DFT results

Crystal  Space group  Method  Remark  Result  lab value
Gd3 Hf1 K1 Mg1 O8  No. 113  DFT-r2SCAN  the magnetic order is undecided  magnetic moment per atom 0.00 μB/atom  -
Ge2 Mo1  No. 129  DFT-r2SCAN  -  average volume per atom 15.8 A^3/atom  Ge2 Mo1 (Pnma): volume 15.65 Å³/atom (diffraction)
Ca1 Hf2 N4 Sc1  No. 166  DFT-r2SCAN  -  modulus of elasticity in shear 162 GPa; E-modulus 386 GPa  -
Hf1 K1 N4 Sr1 Ta1  No. 129  DFT-r2SCAN  -  bulk modulus B 96 GPa  -
Cu3 O4 Ti1  No. 10  r2SCAN+U  -  maximum local magnetic moment 0.69 μ_B; saturation magnetization 0.00 T; energy of the lowest non-ferromagnetic order relative to the ferromagnetic state -2 meV per magnetic atom  -
Al2 K1 Na1 S2 Te2  No. 15  r2SCAN+rVV10  -  bulk modulus B 21 GPa  -
K1 O3 Ru1  No. 221  DFT-r2SCAN  -  magnetic moment per atom 0.00 μB/atom  -
Be2 C1 N4 Si3  No. 36  DFT-HSE06  -  magnetic moment per atom 0.00 μB/atom  -